Simulation summary

Ta₂NbWMo₂ (Cmmm)
functional: r²SCAN+SOC
electronic density of states near the Fermi level (within about 0.2 eV): 0.651 states/eV per atom

Ag₂HgZrTe₄ (I4̄2m)
functional: DFT (PBEsol)
remark: doubtful: the gap is so narrow that the bands may be inverted
CBM effective mass: 0.31 m0

Cd₂Mg₂S₃Se (Pmm2)
functional: mBJ
remark: doubtful
direction-averaged hole mass mh (harmonic mean): 0.975 m0

MgCd₄SeTe₄ (Imm2)
functional: PET-OMat-S (machine-learned potential)
average volume per atom: 35 Å3/atom

Cd₂ZnSe₃ (Imm2)
functional: HSE06 hybrid DFT
theoretical VBM–CBM gap: 1.7 eV
observed: Cd2ZnSe3 (alloy, P63mc): band gap 1.99 eV (295 K, photoluminescence)

TaNbCo6 (Fm-3m)
functional: DFT (PBEsol)
minimum optical phonon frequency ω_min at the Γ point (imaginary modes negative): 97.25 cm-1
electron-phonon interaction constant lambda: 0.186
electron mean free path at 300 K: 9.709 nm

Ti₄C₂GeAl (P6̄m2)
functional: DFT (PBEsol)
formation energy from the elements: -0.8 eV per atom

Ti2Pt2GeSn (R3m)
functional: DFT (PBEsol)
formation energy from the elements: -0.9 eV per atom

Ga2BP3 (P3m1), -2.4% uniaxial strain along [0001]
functional: GW (G0W0@HSE06)
theoretical VBM–CBM gap: 1.9 eV

BaRhSiO₆ (P312)
functional: SevenNet-l3i5 (machine-learned potential)
average volume per atom: 14 Å3/atom

WSb₂ (I4/mcm)
functional: OFR2
average volume per atom: 21 Å3/atom

PbSe₂ (I4/mcm), -1.5% uniaxial strain along [100]
functional: optB88-vdW
remark: without LO-TO splitting
maximum zone-center phonon frequency (no LO-TO splitting): 246 cm-1